compound  symmetry  system  functional  remark  result  lab value
(11$\bar{2}$0) hexagonal diamond Si surface  -  5.7 Å film, hydrogen-capped  MACE-MPA-0 (machine-learned potential)  -  surface energy referenced to the bulk and molecular H$_2$ 0.032 J/m²  -
MoSiC$_2$  P6$_3$mc, no. 186  -  DFT (PBE)  -  bulk modulus B 210 GPa  -
GaAl$_4$Sb$_5$  Imm2, no. 44  -  MACE-MPA-0 (machine-learned potential)  -  volume per atom 30 Å³ per atom  -
(11$\bar{2}$0) YAlO$_3$ surface  R$\bar{3}$c, no. 167  10.6 Å film  RPBE  -  EA 2.1 eV  -
B27 TiSi  -  Si-site Ge (Ge$_\text{Si}$), 25% Ge  DFT (PBEsol)  -  lattice parameter along the a axis 6.507 Å; b lattice parameter 3.647 Å; cell parameter along the c axis 4.994 Å; average distance from the dopant site to its 9 nearest neighbors 2.601 Å; per-atom volume change ΔV/V$_0$ 1.868 %  -
Sn$_2$S$_3$Se  Cm, no. 8  -  r²SCAN+D3(BJ)  -  lattice parameter along the a axis 13.66 Å; b lattice parameter 3.704 Å; cell parameter along the c axis 6.403 Å; crystallographic density D$_x$ 4.782 g/cc; average nearest-neighbour interatomic distance 2.591 Å; angle between the a and c axes of the conventional cell 117.9 °  -
Hf$_2$TiVO$_8$  Pm, no. 6  O-site P (P$_\text{O}$) (site 3 of 8), 1 in 16  DFT (PBEsol)  doubtful  substitution energy E$_{sub}$ 5.0 eV  -
In$_2$AlPAs$_2$  Cm, no. 8  neutral native Al interstitial (Al$_\text{i}$), 30-atom cell, from the pure elements  r²SCAN+rVV10  doubtful  energy of formation 3.4 eV  -
(11$\bar{2}$0) MgInAlO$_4$ surface  R3m, no. 160  4.9 Å film  SevenNet-l3i5 (machine-learned potential)  -  E$_{surf}$ 1.2 J/m²  -
hexagonal BaTiO$_3$  -  -  HSE06 hybrid DFT  -  theoretical widest gap in the density of states around E$_F$ 3.264 eV; theoretical energy gap between occupied and unoccupied states 3.264 eV  BaTiO3 (P4mm): band gap = 3.2 eV
MnCo2Ge  Fm-3m  Ni substituting for Co, 12.5% Ni  DFT (PBE)  doubtful: the average over energy may be far from the value at the Fermi level itself, and can even change the other way  spin polarization near the Fermi level 35.93 %  -
BaAgO$_2$  -  (001) thin film, about 9 Å thick (on the ordered crystal's own axes)  r2SCAN meta-GGA  -  EA 3.3 eV  -
(110) chalcopyrite LiGaSe$_2$ surface  -  10.4 Å film  vdW-DF2  -  EA 3.8 eV  -
B-Ta$_2$O$_5$  -  -  r2SCAN meta-GGA  -  harmonic mean of the directional hole effective masses 3.723 m0  -
InGaSeTe  R3m, no. 160  Ga-site Si (Si$_\text{Ga}$), 25% Si  PBE+D3  -  theoretical widest gap in the density of states around E$_F$ 0.242 eV; theoretical energy gap between occupied and unoccupied states 0.000 eV  -
TiPt$_7$Si$_8$  Pm, no. 6  neutral Ti-on-Pt antisite defect (Ti$_\text{Pt}$) (site 3 of 7), 32-atom cell, from the pure elements  SevenNet-l3i5 (machine-learned potential)  -  energy of formation 0.2 eV  -
half-Heusler LiZnSb  -  -  r2SCAN meta-GGA  -  Voigt–Reuss–Hill shear modulus 31.36 GPa; isotropic Young's modulus in the Voigt–Reuss–Hill (VRH) scheme 77.01 GPa; elastic constant C$_{11}$ 80.17 GPa; elastic constant C$_{12}$ 30.69 GPa; elastic constant C$_{44}$ 36.74 GPa; Poisson's ratio (Voigt–Reuss–Hill average) 0.228  -
In$_3$GaSe$_3$S  Cm, no. 8  -  PET-OMat-S+D3(BJ) (machine-learned potential)  -  Voigt–Reuss–Hill shear modulus 16.86 GPa; isotropic Young's modulus in the Voigt–Reuss–Hill (VRH) scheme 42.49 GPa; Poisson's ratio (Voigt–Reuss–Hill average) 0.260  -
(10$\bar{1}$0) Ag$_3$In surface  P$\bar{3}$m1, no. 164  10.4 Å film  r2SCAN meta-GGA  -  average nearest-neighbour interatomic distance 2.859 Å; slab thickness between the outermost nuclei 8.643 Å; minimum interatomic distance 2.843 Å  -
(11$\bar{2}$0) WZ InP surface  -  8.4 Å film  r2SCAN meta-GGA  -  E$_{surf}$ 0.6 J/m²  InP (F-43m): surface energy = 0.86 J/m² (single crystal, (110) face, indentation bend fracture)
Ti2HfCN2  P-3m1  Zr substituting for Hf, 1 in 4  DFT (PBEsol)  -  lattice parameter along the a axis 3.090 Å; cell parameter along the c axis 7.474 Å; average distance from the dopant site to its 6 nearest neighbors 2.218 Å; per-atom volume change ΔV/V$_0$ 0.262 %  -
(100) Zr$_4$PtZn surface  C2/m, no. 12  10.7 Å film  DFT (PBE)  -  workfunction 2.9 eV  -
HfZrCN  P4/mmm, no. 123  neutral missing Zr atom (v$_\text{Zr}$), 32-atom cell, from the pure elements  r2SCAN meta-GGA  -  energy of formation 6.1 eV  -
(010) Ni$_2$GeSi surface  Pmc2$_1$, no. 26  16.9 Å film  r²SCAN+rVV10  -  E$_{surf}$ 2.5 J/m²  -
HfZrAs$_2$Br$_2$  P2/m, no. 10  two-dimensional structure, 1 layer  PBE+D3(BJ)  -  workfunction 4.9 eV  -
W$_2$SSe$_3$  P$\bar{3}$m1, no. 164  -  PBE+D3(BJ)  -  theoretical widest gap in the density of states around E$_F$ 0.628 eV; theoretical energy gap between occupied and unoccupied states 0.628 eV  -
Mo2S2SeTe  P3m1  Bi substituting for Se (site 1 of 2), 1 in 6  rVV10  doubtful  total magnetic moment per cell 0.477 μ_B; highest spin magnetic moment among all atomic sites 0.068 μ_B  -
(11$\bar{2}$0) CuPt-ordered Ga$_2$AsSb surface  R3m, no. 160  6.4 Å film  DFT (PBE)  -  average nearest-neighbour interatomic distance 2.532 Å; slab thickness between the outermost nuclei 4.936 Å; minimum interatomic distance 2.459 Å  -
TiO$_2$  -  (110) thin film, about 13 Å thick  WC  -  EA 5.3 eV  -
(111) cubic Ag$_2$O surface  -  13.6 Å film  PBE+D3(BJ)  doubtful: it includes the strain energy of another functional's geometry  E$_{surf}$ 0.7 J/m²  -
Ga$_4$AlAs$_2$Sb$_3$  R3m, no. 160  -  DFT (PBE)  doubtful  density of states N(E) averaged over approximately E$_F$ ± 0.4 eV 0.046 states/eV per atom  -
(100) Mg$_5$ZnO$_6$ surface  C2/m, no. 12  12.7 Å film  rigid-ion Morse (force field)  -  E$_{surf}$ 1.1 J/m²  -